Calculated properties

compound; space group; case; functional; remark; volume [Å³ per atom]; experiment
Au6 In2 Sb1 Sn1; Pmm2; -; PET-OMat-S (machine-learned potential); -; 22.9; -
As1 Ca1 Mg1 P1 Sr1; Cmc2_1; -; PET-OMAD-S+D3(BJ) (machine-learned potential); -; 23.9; -
La3 Nb1 O7; Cmcm; -; r2SCAN; -; 14.9; volume = 15.01 Å³/atom (diffraction)
calcium pyrotantalate; P2_1; -; r2SCAN; -; 12.8; Ca2Ta2O7 (Fd-3m): volume = 12.67 Å³/atom (diffraction)
Au1 La1 Pb1; P6_3mc; -; MACE-MPA-0 (machine-learned potential); -; 27.6; -
cubic antiperovskite Ca3GeO; Pm-3m; -; LAK; -; 21.4; volume = 21.14 Å³/atom (diffraction)
HfPdFeGa; F-43m; -; HSE06; not the ground state; 15.5; -
Co2 Ni1 Ti1; I-4m2; -; GAM; doubtful; 12.0; -
Ag1 Cu1 In2 Ni2; Amm2; -; PBEsol; -; 17.0; -
Mo2 Re1 S4 Se2; Cm; 2 GPa; r2SCAN+D3(BJ); -; 18.0; -
Au1 K3 Sn4; Pmmn; 1 GPa; PET-OMat-S (machine-learned potential); -; 35.3; -
In2 N1 Sb1; P3m1; -; PBEsol; -; 21.9; -